calcium [#229] / DFT (PBE) / DOS near E_F (about ±0.2 eV) 1.557 states/eV per atom / average Fermi velocity 3.132 10⁵ m/s / elastic stiffness c11 13.46 GPa / elastic stiffness c12 17.83 GPa / elastic stiffness c44 10.34 GPa
tungsten phosphide [#187] / PBE+SOC / DOS near E_F (about ±0.2 eV) 0.403 states/eV per atom / average Fermi velocity 6.417 10⁵ m/s
CaCu5-type LaCo5, +1% (0001) biaxial strain / DFT (PBEsol) / DOS near E_F (about ±0.2 eV) 1.588 states/eV per atom / spin polarisation near the Fermi level -81.01 % / largest atomic spin magnetic moment 1.562 Bohr magnetons / strain energy 1.868 meV/atom / ⟨σ_∥⟩ (tension positive) 1.696 GPa [measured: unstrained LaCo5 (P6/mmm): ordered moment = 1.6 μB (for Co, 293 K, time-of-flight neutron powder diffraction)]
InGaNAs [#160] / DFT (PBE) / DOS near E_F (about ±0.2 eV) 0.299 states/eV per atom